First-principles data

Task: estimate the SCAN result for In2AlN3 (space group I-4m2, tetragonal).
Answer: volume 13.6 Å³ per atom

Task: estimate the PBEsol result for In6WO12 (space group R-3, rhombohedral) (+1% uniaxial strain parallel to [1-100]).
Answer: volume 12.3 Å³ per atom
Experiment gives unstrained In6WO12 (R-3) a volume of 12.19 Å³/atom (diffraction).